Calculations on RuAl2 [No. 139] with r2SCAN0 (remark: doubtful) yield a calculated width of the largest electronic gap close to E_F of 1.263 eV and a calculated gap between the highest occupied and lowest unoccupied levels of 1.263 eV. Experiment gives RuAl2 (Fddd) a band gap of 0.3 eV (polycrystal, 95% dense, Arrhenius fit of resistivity above 500 K). With HSE06, we obtain for Pd substituting for Au in LiAuP2 [Cc] (1 in 10) a calculated width of the largest electronic gap close to E_F of 0.323 eV and a calculated gap between the highest occupied and lowest unoccupied levels of 0.000 eV. With DD-r2SCANH, we obtain for a neutral S vacancy (site 2 of 3) in La3CdAlS7 [P63] (24-atom cell) a calculated width of the largest electronic gap close to E_F of 2.527 eV and a calculated gap between the highest occupied and lowest unoccupied levels of 2.527 eV. With HSE06, we obtain for gadolinium replacing barium (GdBa) in rocksalt BaO (1 out of 16) a calculated width of the largest electronic gap close to E_F of 3.108 eV and a calculated gap between the highest occupied and lowest unoccupied levels of 0.000 eV. In the lab, undoped BaO (Fm-3m) shows a band gap of 3.9 eV.